molybdenum diselenide (MoSe₂) (C2/m), at 1 GPa
functional: rVV10
volume: 21.1 Å³ per atom

Br₃CF₃Ge (C2/m)
functional: r2SCAN+rVV10
volume: 23.7 Å³ per atom

Nb₁₁Ti (Cmmm), -3% strain applied along the [100] axis
functional: PBEsol
volume: 17.4 Å³ per atom

HfTi3Se8 (C2/m), at 0.5 GPa
functional: GFN1-xTB (tight binding)
remark: doubtful: it relaxed to a cell whose proportions differ from the given one's by over 8%
volume: 20.3 Å³ per atom

HfSe₄W (P2/m), (001) biaxial strain, ε = +1.5%
functional: r2SCAN+rVV10
volume: 22.9 Å³ per atom

CaSb (P63/mmc), +3% biaxial strain in the (0001) plane
functional: TPSSh
volume: 34.2 Å³ per atom

ordered In₀.₅Al₀.₅Sb₀.₅As₀.₅ (Pmm2)
functional: MACE-MPA-0 (machine-learned potential)
volume: 29.4 Å³ per atom

C₄H₁₂AuN₂O₆ (C2/c)
functional: r2SCAN+D3(BJ)
volume: 8.4 Å³ per atom

B₃N₄Sc (P-43m), P-43m ordering
functional: PET-OMat-S (machine-learned potential)
volume: 7.9 Å³ per atom

PbPtSr (P2₁3), (001) biaxial strain, ε = +1.5%
functional: PBEsol
volume: 29.8 Å³ per atom

ordered In₀.₄Ga₀.₆P (Imm2)
functional: PBEsol
volume: 22.1 Å³ per atom

BCu₂Pd₆ (Fm-3m)
functional: r²SCAN
volume: 13.9 Å³ per atom

As2S2Se (R-3m)
functional: rev-vdW-DF2
volume: 21.4 Å³ per atom

Au₂BaBi₄ (Cmmm)
functional: r2SCAN+D3(BJ)
volume: 29.5 Å³ per atom

SbYZn (P6₃/mmc)
functional: r²SCAN
volume: 23.1 Å³ per atom

C₁₄H₁₄B₂N₂O₁₂Pt (P-1), at 1.5 GPa
functional: rVV10
volume: 9.2 Å³ per atom
measured: C14H14B2N2O12Pt (P-1) at ambient pressure: volume = 10.03 Å³/atom (173 K, diffraction)

AlSCl (R3m), +0.8% uniaxial strain along [11-20]
functional: PET-OMAD-S+D3(BJ) (machine-learned potential)
volume: 22.0 Å³ per atom

BeCdP₄SiSn (I-4)
functional: MACE-MPA-0 (machine-learned potential)
volume: 21.2 Å³ per atom

CuGaHg₂SSe₃ (Cm), Cm ordering, 67% unlike pairs
functional: r²SCAN
volume: 24.6 Å³ per atom

C6H12N2PdS4 (P-1), at 6 GPa
functional: rVV10
volume: 9.0 Å³ per atom

Ca3Al3Ge2NbO14 (P321)
functional: r²SCAN
volume: 12.2 Å³ per atom

NpSi₃ (P4/mmm)
functional: PET-OMat-S (machine-learned potential)
volume: 16.1 Å³ per atom

ordered PbS₀.₅Se₀.₅ (P4/nmm)
functional: rev-vdW-DF2
volume: 27.9 Å³ per atom

Co₉Ta₂W (R3m)
functional: EAM (force field)
volume: 12.2 Å³ per atom